GeSi3 [Fmm2], -1% uniaxial strain along [100] | HSE06 | calculated minimum vertical band gap 1.101 eV
rhombohedral ScInN2 [#160], +1.5% uniaxial strain along [11-20] | vdW-DF-C09 | calculated minimum vertical band gap 1.368 eV
trigonal BeZn2S3 [#156], +1% biaxial strain in the (10-10) plane | GLLB-SC | calculated minimum vertical band gap 4.423 eV
wurtzite CdTe [P63mc] | PBEsol | calculated minimum vertical band gap 0.684 eV [measured: CdTe (P63mc): band gap = 1.47 eV (film, UV-Vis absorption)]
rock-salt calcium monosulfide [#225], at 2 GPa | GW (G0W0 from PBE) | calculated minimum vertical band gap 4.873 eV [measured: CaS (Fm-3m) at ambient pressure: smallest direct gap = 5.3 eV]
rock-salt BaSe [Fm-3m] | HSE06@PBE | calculated minimum vertical band gap 2.949 eV [measured: smallest direct gap = 3.66 eV (NaCl structure, 2 K, at X)]
tetragonal ScAlN2 [#123], -0.5% uniaxial strain along [110] | PBEsol | calculated minimum vertical band gap 0.582 eV
cubic perovskite CsCaF3 [Pm-3m] | WC | calculated minimum vertical band gap 7.229 eV